PBE+D3 run on cinnabar mercury(II) telluride finished: computed lowest direct bandgap = 0.431 eV; vs expt.: HgTe (F-43m): band gap 0 eV (a semimetal, at an unstated temperature)
LDA run on ScSbSeTe₂, nanosheet finished: computed lowest direct bandgap = 1.165 eV
HSE06@PBE run on MgZn₂O₃ (I-4m2) finished: computed lowest direct bandgap = 3.245 eV; vs expt.: MgZn2O3 (alloy, P63mc): band gap 3.99 eV (film, optical transmission)
PBEsol0 run on wurtzite aluminium arsenide finished: computed lowest direct bandgap = 3.039 eV; vs expt.: AlAs (zincblende, F-43m): smallest direct gap 3.0 eV